Simulation summary

| formula | space group | theory | remark | result | expt. |
|---|---|---|---|---|---|
| O3SnZn | R32 | MACE-MPA-0 (machine-learned potential) | - | C44 46.29 GPa; polycrystalline Poisson's ratio ν (Hill average) 0.357; vL (polycrystal) 5.859 km s⁻¹; transverse wave speed cT in a polycrystalline solid 2.766 km s⁻¹; Debye characteristic temperature from elastic data 406.6 K | - |
| TiNiSi2 | P4/mmm | MACE-MPA-0 (machine-learned potential) | - | C44 69.78 GPa | - |
| O3Sc2 | R-3c | r²SCAN+rVV10 | - | C44 93.75 GPa; polycrystalline Poisson's ratio ν (Hill average) 0.299; vL (polycrystal) 8.894 km s⁻¹; transverse wave speed cT in a polycrystalline solid 4.765 km s⁻¹; Debye characteristic temperature from elastic data 700.0 K | O3Sc2 (Ia-3): Poisson's ratio 0.288 (polycrystal, 99.8% dense, ultrasonic pulse-echo), longitudinal speed of sound 8.8 km/s (at room temperature, by ultrasonic pulse-echo, on a polycrystal), transverse speed of sound 4.801 km/s (polycrystal, 99.8% dense, ultrasonic pulse-echo) |
| AsGa2InP2 | P4mm | PET-OMAD-S (machine-learned potential) | - | C44 15.64 GPa; ω_max(Γ) of the simulation cell 298.7 1/cm; mixing energy relative to In3AsP2 and Ga3AsP2 in the P4mm structure 23.83 meV per atom | - |
| CaCd3Si | P4/nmm | PET-MAD-S 1.6 (machine-learned potential) | - | C44 15.28 GPa | - |
| Ba2O6TiZr | P4/mmm | r2SCAN | - | C44 107.1 GPa; polycrystalline Poisson's ratio ν (Hill average) 0.239; vL (polycrystal) 7.205 km s⁻¹; transverse wave speed cT in a polycrystalline solid 4.221 km s⁻¹; Debye characteristic temperature from elastic data 580.7 K | - |
| GaInSb2 | P3m1 | PBEsol | doubtful | C44 19.37 GPa; polycrystalline Poisson's ratio ν (Hill average) 0.278; theoretical Vickers hardness (Hv, empirical model) 3.620 GPa; vL (polycrystal) 3.720 km s⁻¹; transverse wave speed cT in a polycrystalline solid 2.064 km s⁻¹; Debye characteristic temperature from elastic data 216.6 K | - |
| In3Ga2P3As2 | R3m | PET-OMat-S (machine-learned potential) | - | C44 29.02 GPa; polycrystalline Poisson's ratio ν (Hill average) 0.264; theoretical Vickers hardness (Hv, empirical model) 4.923 GPa; vL (polycrystal) 4.629 km s⁻¹; transverse wave speed cT in a polycrystalline solid 2.620 km s⁻¹; Debye characteristic temperature from elastic data 295.1 K | - |
| Ga2SeTe | P3m1 | MACE-MPA-0+D3(BJ) (machine-learned potential) | - | C44 13.95 GPa; polycrystalline Poisson's ratio ν (Hill average) 0.246 | - |
| Cd4Hg2Se5S | P3m1 | Stillinger-Weber (force field) | - | C44 24.77 GPa; ω_max(Γ) of the simulation cell 356.8 1/cm; mixing energy relative to Cd2HgS3 and Cd2HgSe3 in the P3m1 structure 5.530 meV per atom; polycrystalline Poisson's ratio ν (Hill average) 0.282; vL (polycrystal) 3.751 km s⁻¹; transverse wave speed cT in a polycrystalline solid 2.067 km s⁻¹ | - |
| CdO6Sn2Zn | R3 | SevenNet-0 (machine-learned potential) | - | C44 19.79 GPa; polycrystalline Poisson's ratio ν (Hill average) 0.381; vL (polycrystal) 5.160 km s⁻¹; transverse wave speed cT in a polycrystalline solid 2.259 km s⁻¹; Debye characteristic temperature from elastic data 325.3 K | - |
| BiSbSeTe2 | R3m | PBE+D3(BJ) | - | C44 34.84 GPa; ω_max(Γ) of the simulation cell 171.3 1/cm; mixing energy relative to BiSbTe3 and BiSbSe3 in the R3m structure 5.097 meV per atom; polycrystalline Poisson's ratio ν (Hill average) 0.243 | - |
| Mg6SeTe5 | P3m1 | MACE-MPA-0 (machine-learned potential) | - | C44 10.50 GPa | - |
| GaLaMg | P-62m | PET-OMat-S (machine-learned potential) | - | C44 42.76 GPa | - |
| Zr2SnGeO8 | I-42m | MACE-MPA-0 (machine-learned potential) | - | C44 40.85 GPa; ω_max(Γ) of the simulation cell 700.0 1/cm; polycrystalline Poisson's ratio ν (Hill average) 0.353; vL (polycrystal) 6.908 km s⁻¹; transverse wave speed cT in a polycrystalline solid 3.289 km s⁻¹; Debye characteristic temperature from elastic data 491.2 K | - |
| Al2CuNi | P4/mmm | MACE-MPA-0 (machine-learned potential) | - | C44 92.76 GPa | - |
| MoN2Zr | P-6m2 | PET-OMat-S (machine-learned potential) | - | C44 118.8 GPa | - |
| MgO6Sb2 | P42/mnm | PBEsol | - | C44 96.92 GPa; polycrystalline Poisson's ratio ν (Hill average) 0.266; vL (polycrystal) 7.134 km s⁻¹; transverse wave speed cT in a polycrystalline solid 4.030 km s⁻¹; Debye characteristic temperature from elastic data 594.2 K | - |
| In2CS | R3m | PBE | - | C44 19.32 GPa | - |
| OSZn2 | P4/mmm | MACE-MPA-0 (machine-learned potential) | - | C44 45.82 GPa; polycrystalline Poisson's ratio ν (Hill average) 0.279; vL (polycrystal) 5.371 km s⁻¹; transverse wave speed cT in a polycrystalline solid 2.972 km s⁻¹; Debye characteristic temperature from elastic data 417.3 K | - |
| N5Sc4Y | I4/m | PET-MAD-S 1.6 (machine-learned potential) | - | C44 153.3 GPa; polycrystalline Poisson's ratio ν (Hill average) 0.170; vL (polycrystal) 9.008 km s⁻¹; transverse wave speed cT in a polycrystalline solid 5.680 km s⁻¹; Debye characteristic temperature from elastic data 813.2 K | - |
| SnGe3S7Se | P3m1 | PET-OMAD-S+D3(BJ) (machine-learned potential) | - | C44 14.33 GPa; ω_max(Γ) of the simulation cell 393.2 1/cm; mixing energy relative to Sn4S7Se and Ge4S7Se in the P3m1 structure 19.08 meV per atom | - |
| HfO4Si | I41/amd | SevenNet-0 (machine-learned potential) | - | C44 94.07 GPa; polycrystalline Poisson's ratio ν (Hill average) 0.298; vL (polycrystal) 7.099 km s⁻¹; transverse wave speed cT in a polycrystalline solid 3.807 km s⁻¹; Debye characteristic temperature from elastic data 569.4 K | - |
| Cr2GeSiTe6 | R3 | MACE-MPA-0+D3(BJ) (machine-learned potential) | - | C44 12.37 GPa | - |
| α-Al2O3 | R-3c | PBEsol+D3(BJ) | - | C44 153.5 GPa; polycrystalline Poisson's ratio ν (Hill average) 0.232; vL (polycrystal) 10.68 km s⁻¹; transverse wave speed cT in a polycrystalline solid 6.310 km s⁻¹; Debye characteristic temperature from elastic data 1020 K | C44 146 GPa (sapphire, 293 K), Poisson's ratio 0.21 (density 3.7 g/cm3, not fully dense), longitudinal speed of sound 11.2 km/s (α), transverse speed of sound 6.402 km/s (295 K, Voigt-Reuss-Hill average of measured elastic constants), Debye temperature 1035 K (α-Al2O3, 298 K, from elastic constants, Hill average of single-crystal constants, resonance) |
| BInNP | R3m | PBE | - | C44 52.26 GPa; polycrystalline Poisson's ratio ν (Hill average) 0.254; vL (polycrystal) 6.660 km s⁻¹; transverse wave speed cT in a polycrystalline solid 3.825 km s⁻¹; Debye characteristic temperature from elastic data 522.9 K | - |
| As2In5P3 | R3m | PBEsol | - | C44 25.81 GPa | - |
| AlGa4Sb5 | R3m | SevenNet-l3i5+D3(BJ) (machine-learned potential) | - | C44 14.73 GPa | - |
| AgCo | P63/mmc | PET-OMat-S (machine-learned potential) | - | C44 34.77 GPa; polycrystalline Poisson's ratio ν (Hill average) 0.344; vL (polycrystal) 4.409 km s⁻¹; transverse wave speed cT in a polycrystalline solid 2.151 km s⁻¹; Debye characteristic temperature from elastic data 294.9 K | - |
| ZnCd4S4Te | I-4m2 | Stillinger-Weber (force field) | - | C44 30.79 GPa; ω_max(Γ) of the simulation cell 427.5 1/cm; mixing energy relative to Zn5S4Te and Cd5S4Te in the I-4m2 structure 9.927 meV per atom | - |
| MgZnSi2O6 | R3 | rigid-ion Morse (force field) | - | C44 63.71 GPa; ω_max(Γ) of the simulation cell 920.5 1/cm; polycrystalline Poisson's ratio ν (Hill average) 0.322; vL (polycrystal) 8.249 km s⁻¹; transverse wave speed cT in a polycrystalline solid 4.229 km s⁻¹; Debye characteristic temperature from elastic data 674.0 K | - |
| NOTiZr | R3m | SevenNet-0 (machine-learned potential) | - | C44 83.08 GPa; polycrystalline Poisson's ratio ν (Hill average) 0.364 | - |